First-principles data

the reaction Si2H6* → SiH3SiH2* + H* on Ir(111) precovered with 7.8 Si per nm² (1.03 nm² cell) was studied in optB88-vdW//rev-vdW-DF2 (remark: the same calculation in rev-vdW-DF2 missed its lab check on clean surfaces' barriers), where its reaction barrier measured from the adsorbed reactant equals 0.37 eV, its reverse Ea relative to isolated adsorbed products equals 1.39 eV and its transition-state energy relative to the gas-phase reactant equals -0.05 eV. Within r2SCAN on PBEsol geometries, randomly placed W atoms on Hf sites in HfN (Fm-3m) (2.9 per 100 lattice sites, or 6% of the Hf sites) is found to have an approximate relative contribution of hafnium to the PDOS at EF of 73 %, an approximate relative contribution of nitrogen to the PDOS at EF of 17 % and an approximate relative contribution of tungsten to the PDOS at EF of 10 %. An O atom (in C2H6InO3; bonded to C and O) of the adsorbed product of the step O-InMe2* + O3 → O-InMe(CH2-OOOH)* (earlier: InMe3 binds at O-H and loses Me as CH4) on (101) surface of α-cristobalite SiO2 with a single-silanol density of 4.9 nm⁻² (coverage 0.61 per nm²) was studied in r2SCAN+rVV10 (remark: the product may have lower forms), where its O-C bond distance equals 1.43 Å, its O–O bond length equals 1.44 Å and its vertical position with respect to the top non-H surface atom prior to adsorption equals 2.6 Å. Within r2SCAN, a N2_i molecule in a-In-Ga-Zn-O at an In:Ga:Zn atomic ratio of 1:4:1 (at a site beside a void where it rests at charge 0 as an N2 molecule, with N bonded to no metal, and N bonded to no metal, Fermi level at the conduction band minimum, against N2 gas) (remark: a learned potential made the glass; not checked against measurements; without dispersion; one site in one model) is found to have a formation energy at charge 0 of 1.23 eV. An ordered monolayer of the alkyne C6H10 (R-C≡CH → RCC* + ½ H2, R = butyl) on clean Cu(111) was studied in BEEF-vdW on rev-vdW-DF2 geometries (remark: not checked against measurements; a small difference, which magnifies errors), where its ΔE per added molecule (3.64 → 4.55 molecules/nm², ΔE < 0 favorable) equals -0.5 eV and its ΔE per added molecule (4.55 → 5.21 molecules/nm², ΔE < 0 favorable) equals -0.1 eV. a single gas-phase pair of neutral Sc and Br atoms (lowest electronic state found) was studied in scalar-relativistic r2SCAN, where its HOMO level at 2 Å separation equals -2.80 eV and its HOMO level at 2.2 Å separation equals -3.20 eV. Within harmonic transition-state theory on r2SCAN+rVV10//rev-vdW-DF2, the elementary step AlH2F* + * → AlH2* + F* on Ru(0001) (remark: the same calculation in rev-vdW-DF2 missed its lab check on barriers) is found to have a log10 of the forward rate coefficient in s⁻¹ at 200 °C of -8.5, a log10 of the forward rate coefficient in s⁻¹ at 300 °C of -4.7, a log10 of the forward rate coefficient in s⁻¹ at 400 °C of -2.1, a log10(k_rev/s⁻¹) at 300 °C, per site at unit coverages of 11.5 and a log10 γ at 300 °C, γ = reaction probability per gas-surface collision of 0.0. Interstitial Au in monoclinic HfO2 (P21/c) (charge +3, atom: Hf with 7 O at 2.01 to 2.28 Å and 1 Au at 2.64 Å, 2.6 Å from the defect) was studied in HSE06 ΔSCF on r2SCAN geometries (remark: such values missed their lab check, which had only other elements; the frozen core may make Hf's shifts 10 to 20% too large), where its Hf 4f binding energy shift with respect to the pristine bulk equals 0.79 eV. SiF3N(CH3)2 adsorbed on Si-terminated tetragonal MoSi2(112) was studied in detailed balance with unit sticking on rev-vdW-DF2 (remark: this method missed its lab check on binding energies), where its log10 k_des (s⁻¹) at 200 °C equals 10.0, its log10 k_des (s⁻¹) at 300 °C equals 11.3 and its log10 k_des (s⁻¹) at 400 °C equals 12.2. the reaction TaF5(NH3)(g) → TaF4(NH3)(g) + F(g) was studied in r2SCAN-D4//ωB97X-D3(BJ) (remark: not checked against measurements), where its bond cleavage energy at 0 K equals 6.43 eV. Within rev-vdW-DF2, the surface step Si3H8* + Cl* ⟶ SiH3SiH2SiH2* + HCl* on C54-type TiSi2(111) terminated by Si (remark: this method missed its lab check) is found to have an activation energy relative to the separately adsorbed reactants of 1.18 eV. gaseous Zr(OMe) (name: methoxozirconium) was studied in ωB97X-D3(BJ), where its Zr partial atomic charge (Hirshfeld) equals 0.15 e, its charge on the MeO ligand from Hirshfeld population analysis equals -0.15 e, its Hirshfeld ρs(Zr) equals 1.00 and its methoxido ligand spin population from Hirshfeld analysis equals 0.00. Within r2SCAN, the bcc Ta(110)/fcc Rh(111) interface (listed from the bottom up, matched at 9:11 surface cells, strained by up to 0.3%, each crystal's close-packed rows turned from the last one's by 5°) (remark: this method missed its lab check; an idealized interface; it has moments that may be an artifact) is found to have a work of adhesion between lower Ta and upper Rh of 5.59 J m-2. Within HSE06, Cd replacing W (Cd_W) in 2H-WS2 (P6_3/mmc) (with the pure elements as reservoirs) (remark: a hybrid suits this metal reservoir poorly; not checked against measurements) is found to have a defect formation enthalpy with the Fermi energy at midgap of 5.77 eV, an energetically most favorable charge state, Fermi level halfway between VBM and CBM of -1 e, a charge-state 0 formation energy (EF at the VB maximum) of 6.25 eV, a charge-state -1 formation energy (EF at the VB maximum) of 6.56 eV and a charge-state -2 formation energy (EF at the VB maximum) of 7.67 eV. Within transition-state theory on rev-vdW-DF2//r2SCAN+rVV10, tetrakis(dimethylamido)hafnium adsorbed on a full inhibitor layer of pyrrole (bound by pyrrole → C4H4N* + ½ H2; 4.7 per nm²), less one molecule per cell, on clean W(110) (1.48 nm² cell) (remark: not checked against measurements; with estimated vibrations) is found to have an activation energy of non-dissociative desorption at 250 °C (Arrhenius) of 0.85 eV, a lg(k_des/s⁻¹), molecular desorption, T = 150 °C of 8.9, a lg(k_des/s⁻¹), molecular desorption, T = 250 °C of 10.9 and a lg(k_des/s⁻¹), molecular desorption, T = 350 °C of 12.2. Within LAK, O_i in a stack of amorphous SiO2 between W(110) electrodes at 1.8 excess O per square nanometre (1.2 Å from the electrode's outer plane at interface 1, 8.8×10¹³ per cm²) (remark: one site in one model; only its sign was checked against measurements) is found to have an electron barrier shift (positive for an increase in effective work function) of 0.09 eV. Fe replacing Cd (Fe_Cd) in cadmoselite (CdSe) was studied in HSE06, where its r_min(Fe–Se), charge state q = +1 equals 2.44 Å, its displacement of Fe from the lattice site in charge state +1 equals 0.02 Å, its r_min(Fe–Se), charge state q = 0 equals 2.51 Å and its displacement of Fe from the lattice site in charge state 0 equals 0.02 Å. oxygen interstitial close to the SiO2/Si3N4 interface (0.5 Å into the amorphous Si3N4 from interface 1, bonded to 2 Si at charge +1, bonded to 2 Si at charge -2) was studied in r2SCAN (remark: one site in one model; the glass itself may hold the carrier; the defect moves or rebonds away from this site; its depth differs with its charge; the same calculation in HSE06 missed its lab check), where its trap energy ET − EV for the 0/-1 transition, with respect to the a-Si3N4 valence band equals 0.70 eV. breakdown of Mo(CH2CHCH2)(CO) already adsorbed on molybdenum (111) into Mo(CO)* and CH2CHCH2* was studied in rev-vdW-DF2 (remark: the saddle has no imaginary mode on a rigid slab; DFT didn't follow the whole path), where its Mo-C separation at the saddle point for the dissociating bond equals 3.42 Å, its Bader charge on the adsorbate in the transition state (net) equals -1.75 e and its ZPE difference between transition state and initial state equals -0.06 eV. the reaction Nb(N(CH3)2)5(g) + 4 SiH3Cl(g) → NbSi2(s) + 5 CH3NCH2(g) + 2 SiCl2(g) + 17/2 H2(g) was studied in r2SCAN+rVV10//rev-vdW-DF2 (remark: this method missed its lab check, putting depositions too far uphill), where its ΔE_elec of reaction equals 8.63 eV, its Gibbs reaction energy at 200 °C, all gases at 1 bar each equals 0.61 eV, its Gibbs reaction energy at 300 °C, all gases at 1 bar each equals -0.82 eV and its Gibbs reaction energy at 400 °C, all gases at 1 bar each equals -2.27 eV. TiI4 on the bare (010) surface of orthorhombic NiSi (Pnma, b the shortest lattice parameter) (coverage 0.89 per nm², intact) was studied in r2SCAN+rVV10 (remark: partly dissociated, with a bond stretched by over 18%; the thin slab distorts; the surface is metastable, as it has a lower form; at best metastable, as a reacted form is lower in r2SCAN+rVV10), where its shortest interfacial Ti-Ni bond, adsorbate Ti to substrate Ni equals 2.68 Å, its shortest interfacial Ti-Si bond, adsorbate Ti to substrate Si equals 2.50 Å, its shortest interfacial I-Si bond, adsorbate I to substrate Si equals 2.75 Å, its shortest interfacial I-Ni bond, adsorbate I to substrate Ni equals 2.60 Å and its largest I-Ti bond length change, adsorbed minus free molecule equals 0.583 Å. A C atom (in CH3; bonded to 3 H, and to 2 Ru of the surface) of reacted SiMe3Cl (split into C2H6Si (on Ru), CH3 (on Ru) and Cl (on Al and Ru)) on clean RuAl(110) slab (coverage 1.00 per nm²) was studied in RPBE ΔSCF on r2SCAN+rVV10 geometries (remark: not checked against measurements; other products may be lower), where its C 1s core-level shift relative to C bonded to 3 H and Si in gas-phase SiMe3Cl (adsorbate-free surface's work function added) equals -1.63 eV. Within scalar-relativistic r2SCAN, an isolated pair of neutral Sb and W atoms (lowest electronic state found, relative to the separate atoms) (remark: not checked against measurements) is found to have an interatomic potential energy U(r) at r = 0.9 Å of 457.8 eV and an interatomic potential energy U(r) at r = 1 Å of 291.1 eV. Within r2SCAN+rVV10//rev-vdW-DF2, the elementary step CH3OH* → CH2OH* + H* at the Co/Si-terminated (110) surface of CoSi2 (remark: not checked against measurements) is found to have a surface reaction energy ΔE, each adsorbate in its own cell of -0.09 eV. Within ωB97M-V/SMD//B3LYP-D4, hydrolysis of the Si–O bond in the SiO2 cluster model Si(OH)3-OSiH3 by H2O in aqueous solution (4 further explicit waters, in pure water, associative path) (remark: this method missed its lab check) is found to have a gas-phase electronic energy term in the Gibbs free energy barrier ΔG‡ at 25 °C of 22.1 kJ/mol, an implicit-solvent correction to the activation free energy at 25 °C of -3.7 kJ/mol, a zero-point energy contribution to the Gibbs free energy of activation at 25 °C of 9.0 kJ/mol, a thermal enthalpy component of the free energy barrier at 25 °C of -7.3 kJ/mol and an activation entropy term −TΔS‡ at 25 °C of 65.2 kJ/mol. W in an interstitial position (W_i) in Nb2N (P-31m) was studied in RPBE on r2SCAN geometries (remark: not checked against measurements; a lower, disordered structure isn't counted; it pushes an atom of N off its site), where its solution energy of W relative to bulk W equals 7.43 eV. Within optB88-vdW//r2SCAN+rVV10, the reaction HfCl4 → HfCl3* + Cl* on a-Al2O3 with 7.2 F/nm² (1.11 nm² cell) (remark: r2SCAN+rVV10 missed its lab check on barriers; an unconfirmed saddle; one patch of a glass that a learned potential made; the slab has a lower form) is found to have a transition-state energy relative to the separated reactants of -1.21 eV. Within r2SCAN-D4//ωB97X-D3(BJ), electron-impact ion-pair formation from gas-phase SbO2Cl giving SbO2⁺ and Cl⁻ (remark: not checked against measurements; a ground state's spin is unsure) is found to have a thermochemical threshold Eth(0 K) of 9.01 eV. a Ta vacancy in a stack of amorphous HfO2 between TaN(001) electrodes (in the electrode's outer plane at interface 1, at a site bonded to 5 N + 1 O, 8.0×10¹³ per cm²) was studied in PBEsol (remark: one site in one model; the oxide holds a little charge at the Fermi level; only its sign was checked against measurements), where its electron barrier shift (positive for an increase in effective work function) equals 0.08 eV. Vanadium (V, which isn't a vacancy) on Si's site in alpha-Si3N4 (P31c) (on the 6c site with 4 N neighbours at a mean 1.74 Å) was studied in DD-RSH-CAM (remark: this method missed its lab check on levels), where its emission linewidth at 300 K for electron capture by the 0 charge state equals 0.73 eV. the gas-phase reaction SiH3N(CH3)2 + HCOOH → SiH3OCHO + HN(CH3)2 was studied in ωB97M-V//ωB97X-D3(BJ), where its molar reaction enthalpy ΔrH at T = 298 K equals -32.9 kJ/mol, its free enthalpy of reaction ΔrG at 100 °C and 1 bar equals -31.7 kJ/mol, its free enthalpy of reaction ΔrG at 200 °C and 1 bar equals -31.5 kJ/mol, its free enthalpy of reaction ΔrG at 300 °C and 1 bar equals -31.3 kJ/mol and its free enthalpy of reaction ΔrG at 400 °C and 1 bar equals -31.2 kJ/mol. SrCu2As2 (I4/mmm) was studied in r2SCAN, where its lattice parameter a equals 4.173 Å and its cell parameter along the c axis equals 10.897 Å. In the lab, SrCu2As2 (I4/mmm) shows a = 4.272, c = 10.2 Å (ThCr2Si2-type tetragonal, 300 K, powder XRD).